Mg2GeS4 [Cmcm] / r2SCAN meta-GGA / average volume per atom: 24.2 Å³ per atom
cubic niobium tin arsenide (Nb₆SnAs) [F4₁32] / r2SCAN+rVV10 / average volume per atom: 17.6 Å³ per atom
rhombohedral Pt₄Ge₃Sb₂Te₃ [R3] / r2SCAN+rVV10 / average volume per atom: 21.1 Å³ per atom
monoclinic YTa₂O₅N [Pc] / HSEsol / average volume per atom: 11.9 Å³ per atom
hexagonal platinum telluride (PtTe) [P6₃mc] / r2SCAN+D4 / average volume per atom: 23.9 Å³ per atom; vs measured: PtTe (P63/mmc): volume 19.93 Å³/atom (diffraction)
LaTa7O19 [Amm2] / r2SCAN meta-GGA / average volume per atom: 12.7 Å³ per atom
NiPd3O6 [Pmc21] / r2SCAN+U / average volume per atom: 11.0 Å³ per atom
(NF3)(CF4) [Cm] / r2SCAN+rVV10 / average volume per atom: 12.9 Å³ per atom